Computed values

When Ba3Pb2Nb4O15 (P3m1) is calculated with TASK (remark: doubtful), the electron effective mass is 1.07 m_e.
We ran HISS on ordered Al0.5Ga0.5PTe2Se2 (P1) (uniaxial strain ε = +1% along [100]) and found that its electron effective mass is 0.58 m_e.
When Rb5CuBiP (R3m) is calculated with r²SCAN, the electron effective mass is 0.20 m_e.
We ran r2SCAN+D4 on Al2GaPAs2 (Imm2) (remark: doubtful: the differences between the cells may be largely numerical noise or rounding) and found that its electron effective mass is 0.33 m_e.
When C2HgN2Te2 (C2/m) is calculated with DFT-LDA, the electron effective mass is 0.53 m_e.
We ran r2SCAN-L on RbKCu2H4 (F-43m) and found that its electron effective mass is 0.25 m_e.
We ran OFR2 on KTlCdSnS4 (I222) (remark: doubtful) and found that its electron effective mass is 0.63 m_e.
We ran PBEsol+D3(BJ) on sulfurous anhydride (Aea2) (3 GPa) and found that its electron effective mass is 2.05 m_e.
When calcium tellurate (I41/a) is calculated with GGA-PBEsol, the electron effective mass is 0.41 m_e.
When LiBiO2 (P63/mmc) is calculated with LDA+U, the electron effective mass is 0.42 m_e.
We ran r²SCAN on RbNaZnTe2 (C2/c) and found that its electron effective mass is 0.22 m_e.
When YLuAl2O6 (P-3m1) (ε = +2% along [1-100], all other strain components zero) is calculated with r²SCAN, the electron effective mass is 0.39 m_e.
We ran rVV10 on C18H10S4 (P-1) (8 GPa) and found that its electron effective mass is 0.54 m_e.
When magnesium orthostannate (C2/m) (uniaxial strain ε = -0.75% along [100]) is calculated with HSE, the electron effective mass is 0.32 m_e.
We ran PBEsol+D3(BJ) on TeAsBr (P3m1) and found that its electron effective mass is 0.25 m_e.
We ran r²SCAN on BaYAlO4 (I4mm) and found that its electron effective mass is 0.55 m_e.
When molybdenum(IV) selenide (P-6m2) (1.5 GPa) is calculated with DFT-LDA, the electron effective mass is 0.58 m_e. In the lab, MoSe2 (1H monolayer, P63/mmc) shows an electron mass of 0.8 m_e (monolayer, temperature dependence of Shubnikov-de Haas oscillation amplitude).
We ran HSE on ordered Mg0.2Zn0.8S0.6Se0.4 (R3m) and found that its electron effective mass is 0.18 m_e.
When C2H2N4O12 (P21/c) (+1.2% isotropic strain within the (010) plane) is calculated with HSE06+D3(BJ), the electron effective mass is 7.41 m_e.
We ran optPBE-vdW on Ca2AgBiTe4 (P2/m) (remark: doubtful) and found that its electron effective mass is 0.20 m_e.
We ran r²SCAN on ordered HfSn0.5Ge0.5O4 (Pmmm) and found that its electron effective mass is 0.39 m_e.
We ran r²SCAN on Ag2MgSnS4 (Ama2) and found that its electron effective mass is 0.18 m_e.
We ran rev-vdW-DF2 on SbAs5S3Se6 (Cm) (remark: doubtful: the gap is so narrow that the bands may be inverted) and found that its electron effective mass is 0.12 m_e.
We ran MN15-L on Hf4IrRh3As4 (P-43m) and found that its electron effective mass is 0.28 m_e.
We ran GGA-PBEsol on TlNiAlF6 (P312) (+3.6% biaxial strain in the (0001) plane) and found that its electron effective mass is 4.99 m_e.
We ran HSE on hexagonal β-CuCNS and found that its electron effective mass is 0.79 m_e.
We ran optPBE-vdW on LaAuS2 (Pc) and found that its electron effective mass is 0.63 m_e.
When TeAsI (P3m1) is calculated with DFT-LDA, the electron effective mass is 0.29 m_e.
When C18H14O2Se2 (P-1) (cell parameters taken from C18H14O2S2) is calculated with rVV10 (remark: doubtful), the electron effective mass is 1.12 m_e.
We ran r2SCAN+D3(BJ) on monoclinic aluminum orthoniobate (uniaxial strain ε = +1.5% along [010]) (remark: doubtful) and found that its electron effective mass is 1.32 m_e.
We ran HSE06+D3 on C34H44 (P-1) (1.5 GPa) (remark: doubtful) and found that its electron effective mass is 3.15 m_e.
When LaScAl2O6 (P4/mmm) (applied [100]–[001] shear of +0.75%) is calculated with DFT-LDA, the electron effective mass is 0.64 m_e.